When Ta₂Nb₂CN₃ in #8 is calculated with r2SCAN meta-GGA, the E_f is -1.04 eV per atom.
We ran DFT (PBE) on Ti2SiGe in C2/m and found that its E_f is -0.50 eV per atom.
We ran MACE-MPA-0 (machine-learned potential) on lithium thioantimonate (Li₃SbS₄) in #121 and found that its E_f is -0.86 eV per atom.
When V₄HfCN₄ in #160 is calculated with MACE-MPA-0 (machine-learned potential), the E_f is -1.06 eV per atom.
We ran RPBE on PbZnTe₂ in #166 (remark: doubtful: it includes the strain energy of another functional's geometry) and found that its E_f is -0.21 eV per atom.
We ran PET-OMat-S (machine-learned potential) on ordered InAs₀.₅Sb₀.₅ in #21 and found that its E_f is 0.02 eV per atom.
We ran DFT (PBEsol) on B20-type rhodium germanide and found that its E_f is -0.56 eV per atom. When RhGe (Pnma) is measured, the formation enthalpy is -110 kJ/mol (by direct synthesis calorimetry).
We ran DFT-LDA on Ta2CrN3 in P-62m (remark: doubtful: it includes the strain energy of another functional's geometry) and found that its E_f is -1.36 eV per atom.